| Compound | Symmetry | Case | experimental value | Method | Result |
|---|---|---|---|---|---|
| Sn3GeSi2N8 | #6 | biaxially strained by -2.4% in the (001) plane | - | DFT (PBEsol) | lattice parameter a 8.035 Å; cell parameter along the b axis 3.100 Å; c-axis lattice parameter 8.330 Å; D_calc 5.439 g cm⁻³; average nearest-neighbor distance 1.833 Å; minimum distance from Sn to its nearest neighbors 1.981 Å |
| rock-salt LaS | Fm-3m | - | a = 5.854 Å (cubic), density = 5.75 g/cm³ (293 K) | DFT (PBEsol) | lattice parameter a 5.803 Å; D_calc 5.811 g cm⁻³; average nearest-neighbor distance 2.901 Å |
| Li2TaNbO6 | #146 | under an applied pressure of 3 GPa | - | DFT (PBEsol) | lattice parameter a 5.162 Å; c-axis lattice parameter 13.90 Å; D_calc 5.959 g cm⁻³; average nearest-neighbor distance 1.935 Å; minimum distance from Ta to its nearest neighbors 1.902 Å; distance from tantalum to the furthest atom in its first coordination sphere 2.086 Å |
| ZrAs2 | #62 | - | a = 6.796, b = 3.685, c = 9.021 Å (single crystal, 170 K, single-crystal X-ray diffraction, on the paper's own axes) | DFT (r2SCAN) | lattice parameter a 6.838 Å; cell parameter along the b axis 3.709 Å; c-axis lattice parameter 9.094 Å; D_calc 6.944 g cm⁻³; average nearest-neighbor distance 2.727 Å; minimum distance from Zr to its nearest neighbors 2.792 Å |
| InGaNAs | #156 | ε_[0001] = +1%, uniaxial | - | DFT (PBEsol) | lattice parameter a 3.738 Å; c-axis lattice parameter 6.249 Å; D_calc 6.005 g cm⁻³; average nearest-neighbor distance 2.134 Å; minimum distance from As to its nearest neighbors 2.387 Å; distance from arsenic to the furthest atom in its first coordination sphere 2.660 Å |
| Eu2Re3Ru | #194 | - | - | PBE+U | lattice parameter a 5.353 Å; c-axis lattice parameter 9.326 Å |
| WC-type MoP | - | biaxially strained by -1.2% in the (0001) plane | unstrained MoP (P-6m2): density = 7.5 g/cm³; unstrained MoP (WC type, hexagonal, P-6m2): a = 3.23, c = 3.207 Å | DFT (PBEsol) | lattice parameter a 3.169 Å; c-axis lattice parameter 3.199 Å; D_calc 7.573 g cm⁻³; average nearest-neighbor distance 2.430 Å; minimum distance from Mo to its nearest neighbors 2.430 Å; distance from molybdenum to the furthest atom in its first coordination sphere 2.430 Å |
| InGa2P3 | #156 | - | - | DFT (PBEsol) | lattice parameter a 3.948 Å; c-axis lattice parameter 9.715 Å; D_calc 4.395 g cm⁻³; average nearest-neighbor distance 2.382 Å; minimum distance from In to its nearest neighbors 2.480 Å; distance from indium to the furthest atom in its first coordination sphere 2.539 Å |